We ran DFT (PBE) on K4I3Cl [Pm-3m] and found that its directional harmonic mean hole mass ⟨1/mh*⟩⁻¹ is 1.176 m0, its arithmetic mean of the Voigt and Reuss shear moduli is 6.30 GPa, its Young's modulus (Voigt–Reuss–Hill average) is 16.03 GPa, its C11 is 26.85 GPa and its C12 is 4.21 GPa. In experiments on SnO2 (P42/mnm), the volume is 11.91 Å³/atom (diffraction). When tin dioxide [P3121, No. 152] is calculated with rSCAN, the volume per atom is 17 Å³/atom.